Au1 Ga1 Se2 (Ibam, No. 72), temperature: 600, bands: hse06, carriers: holes, doping: 19 | strained cells' stresses (r2SCAN+rVV10) | longitudinal modulus, as AMSET was given it: 53 GPa
B2 nickel monoaluminide | first-order quasi-harmonic phonons in HSE06 (with r2SCAN's k-mesh correction) | volume at 300 K with vibrations by HSE06: 11.93 Å³ per atom | share of the positive part of the expansion at 300 K that modes with a negative Grüneisen parameter cancel, by HSE06: 0.00 %; vs experimental value: volume 11.96 Å³/atom (diffraction)
As5 In7 S3 (R3m, No. 160) | r2SCAN+rVV10 | shear modulus: 24 GPa | Young's modulus: 61 GPa
ScHfAu2 (Fm-3m) | revTPSS | density: 13.50 g/cm³ | states at Fermi level: 0.98 per eV per atom
In4TeSe2 (Pnnm), metal: Ag | r2SCAN+rVV10 | reduction limit against Ag: 0.16 V | capacity for Ag of the first step of reduction: 13 mAh/g
C2 N1 Sc2 V1 (P6<sub>3</sub>/mmc, No. 194), spin-orbit: if heavy | r²SCAN | phonon-limited resistivity at 300 K along the best direction in r2SCAN, with any correction for spin-orbit coupling: 21.36 μΩ cm | ratio of the highest to the lowest resistivity by direction in r2SCAN, with any correction for spin-orbit coupling: 1.01 | phonon-limited resistivity at 77 K by Ziman's formula in r2SCAN, with any correction for spin-orbit coupling: 0.66 μΩ cm | rise of the phonon-limited resistivity with temperature at 300 K: 0.524 % per K | Drude lifetime of the electrons at 300 K in r2SCAN, with any correction for spin-orbit coupling: 16.1 fs | plasma energy in r2SCAN, with any correction for spin-orbit coupling: 3.77 eV
Ge1 Li2 Ni1 O4 (P2/c, No. 13) | harmonic phonons (r2SCAN, with PBEsol+U's Born charges) | lowest optical phonon at Γ (negative if imaginary) by r2SCAN: 165 cm⁻¹ | highest phonon at Γ without the LO shift by r2SCAN: 643 cm⁻¹ | lowest phonon among the waves that double the cell (negative if imaginary) by r2SCAN: 79 cm⁻¹ | most imaginary phonon (negative, or 0 if there is none) by r2SCAN: 0 cm⁻¹ | top of the phonon spectrum by r2SCAN: 683 cm⁻¹ | mean phonon frequency by r2SCAN: 383 cm⁻¹
Sc2B2S (P-6m2), (10-13) surface | r²SCAN | surface energy: 1.70 J/m2
Zr4N3 (P4/mmm), (201) surface | r²SCAN | surface energy: 1.80 J/m2
tungsten digermanide (P6<sub>2</sub>22, No. 180) | r²SCAN | formation energy: 0.22 eV/atom
S4 Si1 Zn2 (I-4, No. 82) | r2SCAN+rVV10 | volume: 19.7 Å³/atom
Be1 Na1 P1 (P6<sub>3</sub>/mmc, No. 194) | r2SCAN+rVV10 | density: 2.06 g/cm³ | energy above competing phases: -112 meV/atom | cohesive energy: 3.44 eV/atom